{"formula": "rhombohedral ordered Ba0.5Ca0.5F2", "sg": "#166", "case": "+0.75% biaxial strain in the (11-20) plane", "xc": "PBE+D3", "remark": "doubtful", "harmonic average of the effective mass of holes over crystal directions [m₀]": 3.572}
{"formula": "monoclinic cobalt platinum palladium silicide CoPt2PdSi4", "sg": "#6", "case": "+1% biaxial strain in the (100) plane", "xc": "PET-OMat-S (machine-learned potential)", "E(ε) − E(0) [meV/atom]": 2.119, "half-trace of the in-plane stress tensor (compression negative) [GPa]": 2.379}
{"formula": "hexagonal ordered Sn0.5Ge0.5", "sg": "#194", "xc": "DFT (PBE)", "formation energy from the elements [eV/atom]": 0.20}
{"formula": "FeAu2Ni", "sg": "P4/mmm", "xc": "EAM (force field)", "remark": "not the ground state", "softest optical mode frequency at q = 0 (negative if unstable) [cm^-1]": 86.73}
{"formula": "orthorhombic iron zirconium oxide Fe2ZrO5", "sg": "#63", "xc": "PBE+U", "magnetic moment [μ_B/atom]": 0.00}
{"formula": "rhombohedral SbFeO3", "sg": "#161", "case": "spins ferromagnetic", "xc": "DFT (LDA)", "magnetic moment [μ_B/atom]": 0.46}
{"formula": "cubic potassium iron sulfide KFe2S6", "sg": "#227", "xc": "DFT (PBE)", "remark": "not the ground state", "crystal density [g/cc]": 3.028, "average distance from each atom to its closest neighbor [Å]": 2.381, "lattice constant a [Å]": 11.46, "average Fe-site bond length (6 nearest neighbors) [Å]": 2.269}
{"formula": "Ba3SiO", "sg": "Pm-3m", "xc": "DFT (PBE)", "lattice constant a [Å]": 5.421, "crystal density [g/cc]": 4.754, "average distance from each atom to its closest neighbor [Å]": 2.935}
{"formula": "triclinic chromium platinum cobalt oxide CrPt2CoO4", "sg": "#2", "case": "+1.6% biaxial strain in the (010) plane", "xc": "DFT (PBEsol)", "remark": "doubtful", "E(ε) − E(0) [meV/atom]": 7.050}
{"formula": "MgZn2S2Se", "sg": "P3m1", "xc": "PET-OMat-S+D3(BJ) (machine-learned potential)", "formation energy from the elements [eV/atom]": -0.99}
{"formula": "tetragonal bismuth fluoride BiF5", "sg": "#87", "xc": "PBE+D3(BJ)", "remark": "without LO-TO splitting", "highest Γ-point phonon frequency [cm^-1]": 563, "expt.": "highest zone-centre phonon = 618 cm⁻¹ (powder, 293 K, infrared spectroscopy)"}
{"formula": "tetragonal BaTiO3", "sg": "P4mm", "case": "+2% uniaxial strain along [100]", "xc": "DFT (r2SCAN)", "average volume per atom [Å³/atom]": 13.0, "expt.": "unstrained BaTiO3 (P4mm): volume = 12.86 Å³/atom (diffraction)"}
{"formula": "Al2AsSb", "sg": "P-4m2", "xc": "vdW-DF-cx", "remark": "without LO-TO splitting", "highest Γ-point phonon frequency [cm^-1]": 358}
{"formula": "rhombohedral ordered Mg0.5Zn0.5O", "sg": "#160", "case": "at 6 GPa", "xc": "DFT (PBEsol)", "(V − V0)/V0 [%]": -4.048}
{"formula": "monoclinic HgSnSeTe", "sg": "#6", "xc": "rVV10", "lattice constant a [Å]": 4.330, "b-axis lattice constant [Å]": 4.329, "length of lattice vector c [Å]": 12.54, "crystal density [g/cc]": 7.432, "average distance from each atom to its closest neighbor [Å]": 2.950, "conventional-cell β [°]": 90.15}
{"formula": "Cs2Pb2Cl3Br3", "sg": "Cm", "case": "+1.6% biaxial strain in the (100) plane, other dimensions held", "xc": "DFT (LDA)", "average distance from each atom to its closest neighbor [Å]": 3.007, "minimum distance from Cl to its nearest neighbors [Å]": 2.799, "maximum distance from Cl to its first-shell neighbors [Å]": 2.871}
{"formula": "dwornikite (H2NiSO5)", "case": "+2% uniaxial strain along [001], other dimensions held", "xc": "DFT (PBE)", "highest spin moment of any atom [Bohr magnetons]": 1.640, "E(ε) − E(0) [meV/atom]": 1.040, "uniaxial normal stress (compression negative) [GPa]": 2.325}
{"formula": "monoclinic lithium silver fluoride LiAgF2", "sg": "#8", "xc": "SevenNet-0 (machine-learned potential)", "average volume per atom [Å³/atom]": 12.5}
{"formula": "Sc3AlO6", "sg": "R3", "xc": "DFT (LDA)", "remark": "doubtful", "harmonic average of the effective mass of holes over crystal directions [m₀]": 1.330}
{"formula": "w-BN", "sg": "#186", "xc": "DFT (PBEsol)", "softest optical mode frequency at q = 0 (negative if unstable) [cm^-1]": 468.4, "ε∞ (isotropic average)": 4.635, "long-wavelength index of refraction (isotropic average)": 2.153, "birefringence (ne − no)": 0.037, "expt.": "BN (cubic, F-43m): electronic permittivity = 4.5 (300 K); BN (hexagonal layered (hBN), P63/mmc): size of the birefringence = 0.9 (single crystal, at 250 nm, optically negative, imaging spectroscopic ellipsometry); BN (zincblende, F-43m): refractive index = 2.117 (nominally at 540-590 nm)"}
{"formula": "Al8C3Si3", "sg": "Cm", "case": "+3% biaxial strain in the (001) plane, other dimensions held", "xc": "DFT (PBEsol)", "remark": "doubtful", "E(ε) − E(0) [meV/atom]": 16.62}
{"formula": "EuAgBi", "sg": "P63/mmc", "case": "+1% biaxial strain in the (0001) plane", "xc": "DFT (PBE)", "theoretical energy gap [eV]": 0.00}
{"formula": "hcp Os", "case": "+2.25% biaxial strain in the (0001) plane", "xc": "DFT (LDA)", "remark": "without LO-TO splitting", "highest Γ-point phonon frequency [cm^-1]": 228}
{"formula": "Ga8Se7S", "sg": "P3m1", "xc": "r2SCAN+D3(BJ)", "theoretical Eg (direct) [eV]": 1.257}
{"formula": "orthorhombic Sr-Ag compound SrAg2", "sg": "#74", "case": "+3% biaxial strain in the (001) plane", "xc": "DFT (PBE)", "maximum distance from Sr to its first-shell neighbors [Å]": 4.241, "strain perpendicular to the (001) plane [%]": -2.720}
{"formula": "tetragonal HfO2", "xc": "PET-OMat-S (machine-learned potential)", "softest optical mode frequency at q = 0 (negative if unstable) [cm^-1]": 54.95}
{"formula": "monoclinic cadmium tin oxide CdSn5O6", "sg": "#8", "xc": "HSE06@PBE", "theoretical Eg (direct) [eV]": 1.881}
{"formula": "PbHf2SiO8", "sg": "P3m1", "xc": "SevenNet-0 (machine-learned potential)", "remark": "without LO-TO splitting", "highest Γ-point phonon frequency [cm^-1]": 1024}
{"formula": "Li2PdIn", "sg": "F-43m", "case": "at 5 GPa", "xc": "DFT (PBE)", "average volume per atom [Å³/atom]": 15.5}
{"formula": "hexagonal ordered In0.5Ga0.5Se", "sg": "#186", "xc": "r2SCAN+rVV10", "average volume per atom [Å³/atom]": 27.0}
{"formula": "AgMnF4", "sg": "P-43m", "xc": "DFT (PBEsol)", "magnetic moment [μ_B/atom]": 0.00}
{"formula": "ordered BiSbS1.5TeSe0.5", "case": "two-dimensional crystal", "xc": "AM05", "CBM effective mass [m₀]": 0.16}